Calculated properties

| compound | symmetry | system | functional | cell volume per atom [Å³/atom] | measured |
|---|---|---|---|---|---|
| Cu4 Pd1 | I4/m | - | MEAM (force field) | 12.0 | Cu4 Pd1 (P42/m): volume 12.44 Å³/atom (diffraction) |
| Ca3 O4 Zn1 | Pm-3m | - | AM05 | 12.8 | - |
| Cu1 Ni4 Ta1 | F-43m | - | DFT-PBEsol | 11.6 | - |
| Au2 Ca1 Mg2 | I4/mmm | - | r2SCAN+rVV10 | 21.9 | - |
| As1 Sc2 Sn1 | R-3m | - | DFT-PBEsol | 21.9 | - |
| bismuth oxytelluride | Fmmm | - | rMS-RPBEl | 20.5 | - |
| C1 Ge3 Si3 Ta1 | Pmm2 | - | DFT (LDA) | 18.4 | - |
| Cu8 Ir1 | I4/mmm | uniaxial strain ∥ [110]: +1.5% | DFT-PBEsol | 11.7 | - |